We ran DFT-PBEsol on Fe (space group Fm-3m) (+1% uniaxial strain along [111]) and found that its length of lattice vector a is 3.415 Å, its crystallographic density Dx is 9.311 g/cc, its average distance from each atom to its closest neighbor is 2.406 Å, its shortest Fe–X distance (X in the first shell) is 2.406 Å, its longest Fe bond length in the first coordination shell is 2.424 Å and its avg. transverse strain εT is -0.158 %. In experiments on unstrained Fe (bc cubic, Im-3m), the density is 7.86 g/cm³ (293 K). In experiments on unstrained Fe (fcc, Fm-3m), a = 3.59 Å (metastable fcc phase).
When C6H9N5Pd (space group P-1) (at a pressure of 4 GPa) is calculated with HSE06+D3(BJ), the volume is 8.3 Å^3/atom. In the lab, C6H9N5Pd (P-1) at ambient pressure shows a volume of 10.02 Å³/atom (150 K, diffraction).